| Formula | Symmetry | Case | Functional | Remark | Result | experimental value |
|---|---|---|---|---|---|---|
| La₂Rh₄PdBi₃ | P4̄m2, #115 | - | GGA-PBEsol | without LO-TO splitting | highest optical phonon frequency at Γ 214 cm^-1 | - |
| KVSe2O8 | C2/m | on the lattice of KVS2O8 | rMGGAC | - | magnetic moment 0.0 μ_B/atom | - |
| AgHS | Pmc2₁, #26 | - | DFT-LDA | - | conduction-band effective mass 0.38 m₀ | - |
| MnCuNi₂Al₄ | P4/mmm, #123 | - | r2SCAN meta-GGA | - | formation energy per atom -0.5 eV/atom | - |
| FeNi₇B₄ | Cmm2, #35 | - | PET-OMat-S (machine-learned potential) | - | formation energy per atom -0.3 eV/atom | - |
| RbTlSc₂Se₄ | P6̄m2, #187 | - | HSEsol | - | calculated minimum direct band gap 2.585 eV; harmonic mean of the directional hole effective masses 0.539 m₀ | - |
| TiMoReS₆ | P3m1, #156 | at 2 GPa | r2SCAN+rVV10 | - | magnetic moment 0.1 μ_B/atom | - |
| CaNbVO₆ | Cm, #8 | +1.5% shear strain between [010] and [100] | PET-OMat-S (machine-learned potential) | - | elastic strain energy 0.455 meV/atom; σ_shear 0.700 GPa | - |
| NbRuMo₄ | Cmmm, #65 | - | r2SCAN meta-GGA | - | volume per atom 16 A^3/atom | - |
| Fe3TlCd2 | P4/mmm | - | DFT-LDA | - | C13 109.9 GPa; C33 134.2 GPa; C44 64.35 GPa; maximum local spin moment 2.503 μ_B; magnetocrystalline anisotropy energy E_MCA (positive favors an easy axis) -0.506 meV/atom; K_MCA (> 0 for an easy axis) -5.345 MJ/m³ | - |
| ordered Sn₂ZnS₁.₅Se₁.₅ | C2/m, #12 | at 3 GPa | r2SCAN meta-GGA | - | N(E) within ~0.4 eV of E_F 0.114 states/eV per atom | - |
| Al₅PBi₂Sb₂ | I4̄m2, #119 | - | GGA-PBEsol | - | volume per atom 28 A^3/atom | - |
| Mn3Pd | Imm2 | - | GGA-PBEsol | - | N(E) within ~0.2 eV of E_F 1.355 states/eV per atom; mean Fermi velocity ⟨v_F⟩ 2.521 10⁵ m/s | - |
| Hf6HgBi2 | P-62m | - | SevenNet-l3i5 (machine-learned potential) | doubtful: it relaxed to a cell whose proportions differ from the given one's by over 8% | formation energy per atom -0.1 eV/atom | - |
| α-N | Pa-3 | at 2 GPa | HSE06+D3 | - | mean nearest-neighbour distance 1.101 Å; smallest first-neighbour distance of nitrogen 1.101 Å; largest N–ligand distance in the first coordination shell 1.101 Å | - |
| Ag₄CuAl₃ | P2/m, #10 | - | r2SCAN meta-GGA | - | lattice constant a 4.859 Å; unit-cell edge length b 2.874 Å; unit-cell parameter c 9.020 Å; ρ_calc 7.593 g cm⁻³; mean nearest-neighbour distance 2.743 Å; β (conventional cell) 90.77 degrees | - |
| C38H22 | P21/c | at 1 GPa | r2SCAN+D3(BJ) | - | lattice constant a 11.29 Å; unit-cell edge length b 5.747 Å; unit-cell parameter c 17.79 Å; ρ_calc 1.396 g cm⁻³; mean nearest-neighbour distance 1.155 Å; smallest first-neighbour distance of carbon 1.079 Å | C38H22 (P21/c): a = 11.787, b = 5.957, c = 18.334 Å (single crystal, 173 K, single-crystal X-ray diffraction, on the paper's own axes) |
| IrCuZnGa | I4̄m2, #119 | - | DFT-LDA | - | N(E) within ~0.2 eV of E_F 0.308 states/eV per atom; mean Fermi velocity ⟨v_F⟩ 7.364 10⁵ m/s | - |
| Ca₂LaPt₂PdGe₃ | Amm2, #38 | - | r2SCAN meta-GGA | - | Debye characteristic temperature from elastic data 257.2 K | - |
| Cs₂Na₂HfTe₄ | C222, #21 | - | HSE06 hybrid DFT | - | calculated electronic band gap 2.9 eV | - |
| Mn₄GeC₂As | P6̄m2, #187 | - | DFT-LDA | - | N(E) within ~0.2 eV of E_F 0.791 states/eV per atom; DOS spin polarization near E_F -5.83 %; maximum local spin moment 1.412 μ_B; magnetocrystalline anisotropy energy E_MCA (positive favors an easy axis) -0.015 meV/atom; K_MCA (> 0 for an easy axis) -0.235 MJ/m³; m_L (most magnetic element) 0.001 μ_B | - |
| HfSn2NbS8 | C2/m | - | LAK | doubtful: it includes the strain energy of another functional's geometry | formation energy per atom -0.9 eV/atom | - |
| GeO₂ | Ama2, #40 | - | PBEsol+D3(BJ) | - | volume per atom 16 A^3/atom | GeO2 (P42/mnm): volume = 9.23 Å³/atom (diffraction) |
| W2Pd2AgAu | Imma | at 12 GPa | r2SCAN meta-GGA | - | N(E) within ~0.4 eV of E_F 0.414 states/eV per atom | - |
| cubic perovskite KOsO₃ | - | - | LAK | - | volume per atom 12 A^3/atom | - |
| ordered Zr₀.₅Ti₀.₅N | C2/m, #12 | - | r2SCAN+D3(BJ)-ATM | - | N(E) within ~0.4 eV of E_F 0.386 states/eV per atom; ΔE vs. C2 order -10.20 meV/atom | - |
| Ti₆CoPt | I4/mmm, #139 | +2% biaxial strain in the (001) plane | r2SCAN meta-GGA | - | ε_zz (z normal to the (001) plane) -2.255 % | - |
| LaGa₂ | Fd3̄m, #227 | - | r2SCAN meta-GGA | - | formation energy per atom -0.6 eV/atom | LaGa2 (P6/mmm): formation enthalpy = -207.6 kJ/mol (298 K, direct synthesis calorimetry) |
| RhPdNi₂Si₂ | P4mm, #99 | - | PET-OMat-S (machine-learned potential) | - | volume per atom 13 A^3/atom | - |
| Sr₂InBi₅ | I4/mmm, #139 | started as I4/mmm | HSE06 hybrid DFT | - | formation energy per atom -0.5 eV/atom | - |
| Mg₄NiO₅ | C2/m, #12 | spins up-up-down | DD-RSH-CAM | - | maximum local spin moment 1.818 μ_B | - |
| AgSe₂O₅ | C2/c, #15 | -1.5% biaxial strain in the (001) plane | HSE06+D3(BJ) | - | calculated electronic band gap 0.0 eV | - |